Calculations on AlCa2FO4Sr (space group I4/mcm) with an estimate of Ce³⁺'s light (PBEsol ΔSCF and a learned potential's force constants, scaled to measurement) yield an estimated Ce³⁺ 5d–4f photoluminescence (PL) energy of 2.95 eV.
With an estimate of Ce³⁺'s light (r²SCAN+U ΔSCF and a learned potential's force constants, scaled to measurement), we obtain for CaMgMo2O8 (space group C2/m) an estimated Ce³⁺ 5d–4f photoluminescence (PL) energy of 2.53 eV.
With an estimate of Ce³⁺'s light (r²SCAN+U ΔSCF and a learned potential's force constants, scaled to measurement), we obtain for AlLaLi2O4 (space group I-42m) an estimated Ce³⁺ 5d–4f photoluminescence (PL) energy of 3.18 eV.
With an estimate of Ce³⁺'s light (r²SCAN+U ΔSCF and a learned potential's force constants, scaled to measurement), we obtain for pseudowollastonite-type NO2SiY (space group C2/c) an estimated Ce³⁺ 5d–4f photoluminescence (PL) energy of 3.13 eV.
Calculations on BeMgN4PY (space group I-4) with an estimate of Ce³⁺'s light (PBEsol ΔSCF and a learned potential's force constants, scaled to measurement) yield an estimated Ce³⁺ 5d–4f photoluminescence (PL) energy of 2.45 eV.
With an estimate of Ce³⁺'s light (r²SCAN+U ΔSCF and a learned potential's force constants, scaled to measurement), we obtain for AlCaLiMg2N4Sr (space group P2_1/m) an estimated Ce³⁺ 5d–4f photoluminescence (PL) energy of 1.59 eV.
Calculations on B2CaO6Sr2 (space group C2/m) with an estimate of Ce³⁺'s light (PBEsol ΔSCF and a learned potential's force constants, scaled to measurement) yield an estimated Ce³⁺ 5d–4f photoluminescence (PL) energy of 2.38 eV.
With an estimate of Ce³⁺'s light (r²SCAN+U ΔSCF and a learned potential's force constants, scaled to measurement), we obtain for CaCs4H4S (space group I4/m) an estimated Ce³⁺ 5d–4f photoluminescence (PL) energy of 1.65 eV.